Calculated properties

According to PET-MAD-S 1.6 (machine-learned potential), Pb₂Pd₃As (R3̄m) has a cell volume per atom of 19.4 Å³/atom. As measured, Pb2Pd3As (Cmc21) has a volume of 19.69 Å³/atom (diffraction).
According to PET-OMAD-S (machine-learned potential), LiCa₂Mg (Fm3̄m) has a cell volume per atom of 30.4 Å³/atom.
According to PET-OMat-S (machine-learned potential), GdInN2 (R-3m) has a cell volume per atom of 14.3 Å³/atom.
According to DFT (PBE), wurtzite magnesium telluride (P6₃mc) ((0001) plane strained biaxially by +1%) has a cell volume per atom of 34.9 Å³/atom. Experimentally, unstrained MgTe (P63mc) has a volume of 33.00 Å³/atom (diffraction).
According to DFT (PBE), Li₆Hf₂Se₇ (C2/c) has a cell volume per atom of 21.6 Å³/atom.
At the DFT (PBE) level, CdZn₅S₃Se₃ (P3m1) shows a cell volume per atom of 22.7 Å³/atom.
At the DFT (PBEsol) level, CrTiHfN₃ (Imm2) ((001) plane strained biaxially by -1%) shows a cell volume per atom of 9.7 Å³/atom.
According to Stillinger-Weber (force field), Zn5Se2Te3 (I-4m2) has a cell volume per atom of 26.2 Å³/atom.
At the MEAM (force field) level, MnCoNi₆ (P4/mmm) ([001] axis strained uniaxially by -1.5%) shows a cell volume per atom of 11.1 Å³/atom.
At the r2SCAN meta-GGA level, CsAu3Se2 (P-3m1) shows a cell volume per atom of 31.5 Å³/atom. As measured, it has a volume of 29.64 Å³/atom (diffraction).
At the MACE-MPA-0 (machine-learned potential) level, zinc-blende SiGe (F-43m) shows a cell volume per atom of 21.7 Å³/atom.
According to PBE+D3(BJ), ZrSnTe₄ (P2/m) has a cell volume per atom of 30.5 Å³/atom.
At the GFN1-xTB (tight binding) level, LiAg3Br4 (C2/m) shows a cell volume per atom of 23.5 Å³/atom.
According to DFT (PBEsol), TaAl₂ (P6₂22) has a cell volume per atom of 16.5 Å³/atom.
At the PET-OMAD-S (machine-learned potential) level, CaPd2Ge2 (I4/mmm) (-1.5% biaxial strain in the (001) plane) shows a cell volume per atom of 18.1 Å³/atom.
According to PET-OMAD-S (machine-learned potential), silicon carbide (SiC) (Iba2) has a cell volume per atom of 9.9 Å³/atom. In the lab, SiC (R3m) shows a volume of 10.33 Å³/atom (diffraction).
According to MS2, HfTi5N6 (P2/m) has a cell volume per atom of 9.8 Å³/atom.
At the DFT (PBE) level, BiSbTe3 (Cc) shows a cell volume per atom of 35.7 Å³/atom.
According to DFT (PBE), WMoN2 (P3m1) (+2% biaxial strain in the (10-10) plane) has a cell volume per atom of 12.1 Å³/atom.
At the DFT (PBE) level, CaNiBi (Pnma) shows a cell volume per atom of 22.5 Å³/atom.
At the DFT (PBEsol) level, Pb₂TeSeO₆ (Pm) shows a cell volume per atom of 16.2 Å³/atom.
According to DFT-LDA, LaBiTe₃ (Cmcm) has a cell volume per atom of 33.3 Å³/atom.
At the SevenNet-0 (machine-learned potential) level, Ti₂N₂O (Cmc2₁) ([001] axis strained uniaxially by -2%) shows a cell volume per atom of 16.3 Å³/atom.
At the DFT (PBEsol) level, TaWSi₄ (Cmmm) ([001] axis strained uniaxially by -2.25%) shows a cell volume per atom of 13.6 Å³/atom.